Compound	Symmetry	Theory	Cell volume per atom [A^3/atom]	observed
monoclinic bismuth iron molybdate	-	revPBE	15.0	-
monoclinic Bi₂Hg₃S₂Cl₈	C2/m, monoclinic	r2SCAN+D3	26.7	volume = 26.40 Å³/atom (293 K, diffraction)
titanium tin carbide MAX phase	-	r2SCAN+rVV10	14.8	-
HoMnO3	P63cm	optB88-vdW	12.3	volume = 12.43 Å³/atom (diffraction)